Computed values

Calculations on Al3AsSb2 (P3m1) (at 2 GPa) with PET-OMAD-S (machine-learned potential) yield an average volume per atom of 26.1 A^3/atom.
With optB88-vdW, we obtain for CdGeAs2 (C2) an average volume per atom of 27.1 A^3/atom.
Calculations on Y3Ga2InN6 (C2/m) with TM yield an average volume per atom of 12.8 A^3/atom.
Calculations on Mg2STe (R3m) with revTPSS yield an average volume per atom of 28.0 A^3/atom.
With r2SCAN, we obtain for GaAl2P3 (P3m1) ([0001] axis strained uniaxially by -0.8%) an average volume per atom of 20.3 A^3/atom.
Calculations on K2In2PbSn (P4mm) with MACE-MPA-0 (machine-learned potential) yield an average volume per atom of 36.0 A^3/atom.
Calculations on VO2 (P63mc) with HSE06+D3(BJ) yield an average volume per atom of 10.6 A^3/atom. Experimentally, VO2 (P21/c) has a volume of 9.79 Å³/atom (diffraction).
Calculations on Cu2SiTeS2 (Cc) with r2SCAN yield an average volume per atom of 20.0 A^3/atom.